First-principles data

At the TASK level, CsH2N (space group P1) shows a calculated energy band gap of 4.45 eV. According to PBEsol+SOC, YW2Si2C (space group P4/mmm) has a calculated energy band gap of 0.00 eV. As measured, ZnS (phase not stated) has a band gap of 3.7 eV (0 K). According to TASK, 9R-ZnS (space group R3m) has a calculated energy band gap of 3.93 eV. At the DFT-PBEsol level, AlRhMo6 (space group Pm-3) shows a calculated energy band gap of 0.00 eV. In the lab, unstrained Zn2PN3 (Cmc21) shows a band gap of 3.8 eV (powder, 295 K, diffuse reflectance). At the WC level, Zn2PN3 (space group Cmc21) (+2% uniaxial strain along [100]) shows a calculated energy band gap of 2.62 eV. According to hybrid DFT (HSE06), ordered Cd0.2Zn0.8Se0.8Te0.2 (space group R3m) (at 1.5 GPa) has a calculated energy band gap of 0.70 eV. According to DFT (LDA), B2PAs (space group P-4m2) has a calculated energy band gap of 0.95 eV. According to GW (G₀W₀@PBE), SiH3Br (space group Cmc21) has a calculated energy band gap of 7.57 eV. According to hybrid DFT (HSE06), Pd3Si2 (space group R-3m) (+2.4% biaxial strain in the (0001) plane, other dimensions held) has a calculated energy band gap of 0.00 eV. According to hybrid DFT (HSE06), Tl2MoNaF6 (space group Fm-3m) (+1% biaxial strain in the (111) plane) has a calculated energy band gap of 2.71 eV. According to GLLB-SC, Sn2CaTe3 (space group Immm) has a calculated energy band gap of 1.07 eV. According to HISS, GaAl2In3P6 (space group C2/m) has a calculated energy band gap of 0.00 eV. At the hybrid DFT (HSE06) level, Li3YSc2S3Te3 (space group P31m) shows a calculated energy band gap of 2.04 eV. At the PBEsol+DMFT level, GaRuSr2 (space group R3m) (+1.5% biaxial strain in the (0001) plane) shows a calculated energy band gap of 0.00 eV. According to r2SCAN+rVV10, ordered Pd3AuMg1.5Cd0.5 (space group I4mm) has a calculated energy band gap of 0.00 eV. At the hybrid DFT (HSE06) level, chalcopyrite ZnSiN2 (-1.2% biaxial strain in the (001) plane) shows a calculated energy band gap of 4.70 eV. According to DD-RSH-CAM, CsIBr2 (space group P6_3/mmc) has a calculated energy band gap of 5.20 eV. At the WC level, Rh3Ti2Y (space group P4/mmm) shows a calculated energy band gap of 0.00 eV. According to BEEF-vdW, Al3Ru2 (space group I4/mmm) has a calculated energy band gap of 0.00 eV. At the SCAN0 level, ordered BiSeI0.75Cl0.25 (space group Cm) shows a calculated energy band gap of 2.52 eV. According to WC, SnMg3O (space group Pm-3m) (on the lattice of Mg3GeO) has a calculated energy band gap of 0.00 eV. Measurements on GaCo2Fe (Fm-3m) find a band gap of 0 eV (metallic, no gap). According to rSCAN, GaCo2Fe (space group Fm-3m) has a calculated energy band gap of 0.00 eV. At the hybrid DFT (HSE06) level, hexagonal FeInO3 (at 6 GPa) (remark: not the ground state) shows a calculated energy band gap of 1.92 eV. According to hybrid DFT (HSE06), CaZnGe (space group F-43m) (on the lattice of CaZnSn) has a calculated energy band gap of 0.00 eV. According to DFT-PBEsol, WNb3O8 (space group Pm-3m) (+2.4% uniaxial strain along [111]) has a calculated energy band gap of 0.00 eV. According to GW (G₀W₀@HSE06), YHBrI (space group P6_3mc) (at 2 GPa) has a calculated energy band gap of 4.95 eV. According to hybrid DFT (HSE06), In2PdLaSi (space group Imm2) has a calculated energy band gap of 0.00 eV. At the hybrid DFT (HSE06) level, ordered In0.75Ga0.25P0.75As0.25 (space group Pmm2) (on the lattice of In3GaP3Sb) shows a calculated energy band gap of 0.84 eV. At the HSE06+D3(BJ) level, As4Te4SeS (space group P2/m) shows a calculated energy band gap of 0.74 eV. At the RS-DDH level, Cu3TaSeS2Te (space group Cm) shows a calculated energy band gap of 2.41 eV. According to MGGAC, PtSeSO8 (space group Cm) (+1.6% biaxial strain in the (010) plane) has a calculated energy band gap of 2.69 eV. According to hybrid DFT (HSE06), TiNb (space group Fd-3m) has a calculated energy band gap of 0.00 eV.